Compound  Space group  Functional  Volume [Å³/atom]  experimental value
Rb3Y2PuO6  C2/m  r2SCAN+U  17.6  -
AlPdLaGe2  I-4m2, #119  r²SCAN  19.6  -
V6O7F5  P1, #1  r2SCAN+U  10.7  -
Al2In2La3  C2/m, #12  r²SCAN  29.8  -
MgIn3Sn3  R-3  r²SCAN  25.9  -
Rh2Mg9Ca  I41/amd, #141  r²SCAN  21.2  -
Au6Zr5Sc  Cm, #8  r²SCAN  19.8  -
Fe2Yb  P63/mmc, #194  r²SCAN  16.9  -
La2AgIn7  P4mm  r²SCAN  26.7  -
Ni6SiS2  I4mm, #107  r²SCAN  11.9  -
C5H11NO2S  C2/c, #15  r2SCAN+rVV10  8.6  volume = 9.06 Å³/atom (105 K, diffraction)
In2Y  P6/mmm, #191  r²SCAN  25.2  -
Fr2Ga3  I4/mmm  r²SCAN  34.3  -
GaVMn2  P4/mmm, #123  r²SCAN  13.9  GaVMn2 (Fm-3m): volume = 14.15 Å³/atom (diffraction)
Rh6TiMg5  Cmmm, #65  r²SCAN  14.7  -
Al2Fe21B6  Fm-3m, #225  r²SCAN  10.5  -
Y3Te2S  I4/mmm, #139  r2SCAN+rVV10  26.5  -
Np2Sr3BaN6  C2/m, #12  r²SCAN  17.8  -
PuRbCsBr6  Cc, #9  r2SCAN+U  37.7  -
C4H7N3O  P21/c, #14  r2SCAN+rVV10  8.4  volume = 8.95 Å³/atom (150 K, diffraction)
UY2Li2Se6  C2/m, #12  r2SCAN+rVV10  25.2  -
C18H34MgN4O14  P-1, #2  r2SCAN+rVV10  8.7  -
Rh2NbLaSb2  Pmn21, #31  r²SCAN  22.7  -
Sn4Rh6La  P-6m2, #187  r²SCAN  18.4  -
RhCo2Cr  I-4m2, #119  r²SCAN  12.2  -
Co5Cr3O16  Cm  r2SCAN+U  9.7  -
Na2Rb2SeS  P4mm, #99  r2SCAN+rVV10  28.8  -
CaTi4Se8  R-3m  r²SCAN  24.3  -
SrCuIn  P21/m  r²SCAN  26.8  -
SnMg15  P-6m2, #187  r²SCAN  22.6  -
Al3Mg2B10  P6/mmm, #191  r²SCAN  8.8  -
MgAg2CaCl6  R3, #146  r²SCAN  23.8  -